Computed values

- ScNaF4 (scandium sodium fluoride) [R-3m, No. 166], [0001] axis strained uniaxially by +2.4%: DFT (PBEsol) atomic volume 12 Å³/atom [experimental value: unstrained ScNaF4 (P31): volume = 12.50 Å³/atom (293 K, diffraction)]
- ordered Sn0.25Ge0.375Si0.375 [Cm, No. 8]: DFT (r2SCAN) calculated band gap Eg 0.4 eV